As measured, HgO2 (Pbca) has a volume of 14.62 Å³/atom (diffraction).
Q: What does HSE06 give for beta-mercury peroxide?
A: The volume is 15.9 Å^3/atom.

Task: estimate the r2SCAN result for MgTaOsIr (F-43m).
Answer: volume 15.3 Å^3/atom

Task: estimate the r2SCAN result for Ba3Si6O9N4 (P3).
Answer: volume 14.1 Å^3/atom

Q: What does r2SCAN+rVV10 give for CdHCl3 (P21)?
A: The volume is 22.7 Å^3/atom.